Calculated properties

* α-SbO$_{2}$: PET-OMat (a learned potential that was trained on PBE), at its own relaxed structure and not DFT's formation energy -1.4 eV per atom; vs lab value: formation enthalpy = -908 kJ/mol for Sb2O4, or -1.57 eV/atom (orthorhombic)
* TmPO4 [I41/amd]: AM05, Reuss's bound, as under hydrostatic pressure bulk elastic modulus 147 GPa; vs lab value: bulk modulus = 144 GPa (zircon, 300 K, high-pressure XRD)
* Cr [Im-3m]: revPBE bulk elastic modulus 151 GPa; vs lab value: bulk modulus = 160 GPa (298 K)
* Mn$_{3}$Si [Fm$\bar{3}$m, #225]: HSEsol μ$_{spin}$(Mn) 4.08 Bohr magnetons; vs lab value: ordered moment = 0.19 μB (DO3, for Mn, A,C site)
* cubic AlSb: r2SCAN+D3 TO(Γ) frequency 319 cm⁻¹; vs lab value: zone-centre TO phonon = 318.8 cm⁻¹ (zincblende, 300 K, infrared reflection or Raman)
* 1T-HfTe2 [P-3m1]: B3LYP (remark: it relaxed far from the starting structure) calculated direct gap E$_{g}$^dir 1.64 eV
* Ba2BiInS5 [Cmc21], on the r2SCAN+rVV10 structure: G₀W₀@PBE calculated direct gap E$_{g}$^dir 2.84 eV
* LiCsSO$_{4}$ [Pnma, #62]: r2SCAN cohesive energy E$_{coh}$ 4.43 eV per atom
* pyrite FeS2 [Pa-3]: r2SCAN ε$_{∞}$ 15.1; vs lab value: electronic permittivity = 21.32 (infrared reflectivity oscillator fit)
* rhombohedral SbI3 [R-3]: r2SCANh volume 45 A^3/atom; vs lab value: volume = 42.20 Å³/atom (diffraction)
* LaB$_{6}$ [Pm$\bar{3}$m, #221]: HSE06 volume 10 A^3/atom; vs lab value: volume = 10.26 Å³/atom (diffraction)
* magnetite (Fe$_{3}$O$_{4}$): HSEsol length of lattice vector a 8.337 Å; vs lab value: a = 8.37 Å (inverse spinel, X-ray diffraction)
* cubic Sc$_{2}$O$_{3}$ [Ia$\bar{3}$, #206], on the r2SCAN structure: HLE17 calculated direct gap E$_{g}$^dir 4.29 eV; vs lab value: band gap = 6.0 eV (approximate)
* Ruddlesden–Popper Sr3Ti2O7 [I4/mmm]: optB88-vdW formation energy -3.4 eV per atom
* spinel Cr$_{2}$CdS$_{4}$ [Fd$\bar{3}$m, #227]: BLYP ε$_{∞}$ 10.0; vs lab value: electronic permittivity = 7.84 (spinel, 300 K)
* B$_{4}$C [Cm, #8]: PBE+D3 bulk elastic modulus 243 GPa; vs lab value: B4C (R-3m): bulk modulus = 234.9 GPa (ceramic, 298 K, ultrasonic)
* fcc Pt: revPBE volume 16 A^3/atom; vs lab value: volume = 15.09 Å³/atom (diffraction)
* ε-Cu3Sn [Cmcm]: r2SCANh length of lattice vector a 5.344 Å, lattice constant b 48.457 Å, c lattice constant 4.321 Å; vs lab value: a = 5.521, b = 47.781, c = 4.334 Å (293 K, diffraction, on the paper's own axes)
* bromellite (BeO): optB88-vdW compressional wave velocity v$_{p}$ 12.0 km/s, speed of sound (shear) 7.31 km/s, Debye temperature T$_{D}$ 1256 K; vs lab value: longitudinal speed of sound = 11720 m/s (ceramic, 99.5% pure, density 2.86 g/cm3, acoustic microscopy pulse echo), transverse speed of sound = 7.35 km/s (ZnO structure, polycrystal), Debye temperature = 1260 K (hexagonal)
* rock-salt SrTe [Fm$\bar{3}$m, #225]: revPBE+D3 volume 36 A^3/atom
* spinel Cr$_{2}$CdO$_{4}$: PBE static dielectric constant κ 12
* weissbergite (TlSbS$_{2}$): vdW-DF3-opt2 volume 27 A^3/atom; vs lab value: volume = 26.66 Å³/atom (diffraction)
* Cr$_{23}$C$_{6}$ [Fm$\bar{3}$m, #225]: revPBE μ$_{spin}$(Cr) 0.00 Bohr magnetons
* Au$_{2}$V [Cmcm, #63]: BLYP formation energy -0.1 eV per atom